TPSS run on orthorhombic MnFePtNi [Pmmm], at 1.5 GPa finished: near-Fermi-level density of states (DOS, window half-width ≈ 0.4 eV) = 0.806 states/eV per atom, maximum atom-resolved spin moment = 3.225 Bohr magnetons
DFT (r2SCAN) run on monoclinic NiPt [P2/m], +1% uniaxial strain along [001] finished: near-Fermi-level density of states (DOS, window half-width ≈ 0.4 eV) = 0.959 states/eV per atom, spin polarization near the Fermi level = -52.66 %, maximum atom-resolved spin moment = 0.926 Bohr magnetons; vs observed: unstrained Ni0.5Pt0.5 (alloy, Fm-3m): ordered moment 0.28 μB (for Ni, magnetic diffuse neutron scattering)